Calculated properties

Sr3YIr8 in R3m; DFT-r2SCAN; average volume per atom: 18.7 Å³/atom
ThP4O12 in P-1; DFT-r2SCAN; average volume per atom: 13.4 Å³/atom
Y6As5F in C2/m; DFT-r2SCAN; average volume per atom: 23.7 Å³/atom
BaCeV2O8 in P-3m1; DFT-r2SCAN; average volume per atom: 17.9 Å³/atom
LaSnSb2 in P4/mmm; r2SCAN+rVV10; average volume per atom: 27.9 Å³/atom
Fr2PaPo3 in C2/m; r2SCAN+rVV10; average volume per atom: 48.4 Å³/atom
K5In3F14 in P4/mnc; DFT-r2SCAN; average volume per atom: 16.9 Å³/atom; vs measured: volume 16.90 Å³/atom (113 K, diffraction)
RaLaAgTe3 in Cmcm; r2SCAN+rVV10; average volume per atom: 35.2 Å³/atom